First-principles data

Formula; Symmetry; System; experiment; Functional; Remark; Result
rock salt CdS; -; -; CdS (F-43m): highest zone-centre phonon 246 cm⁻¹ (film, 4.1 nm, 100 K, in situ resonant Raman); MACE-MPA-0 (machine-learned potential); without LO-TO splitting; highest zone-center phonon 123 cm-1
RbGeH2; C2; -; -; PBEsol; -; volume 23.7 Å³/atom
N2S3O2; C2/c, monoclinic; at p = 8 GPa; -; rVV10; -; volume 13.2 Å³/atom
Sn4Se3S3; P2/m, monoclinic; -; -; BEEF-vdW; -; bulk modulus 18 GPa
RhTi2Si2; P4/mbm, tetragonal; -; -; OFR2; -; density of states within about 0.2 eV of the Fermi level 0.528 states/eV per atom
CaF2; P42/mnm, tetragonal; -; CaF2 (Fm-3m): band gap 12.0 eV (approximate value); B3PW91; -; calculated band gap 9.30 eV
CuAu-ordered InCuS2; P-4m2; -; InCuS2 (I-42d): electron mass 0.16 m_e; MS1; doubtful: the gap is so narrow that the bands may be inverted; electron effective mass 0.06 m_e
BiMg2SbO6; R-3, rhombohedral; -; -; HISS; -; lowest optical phonon at the zone centre (negative if imaginary) 106.0 cm⁻¹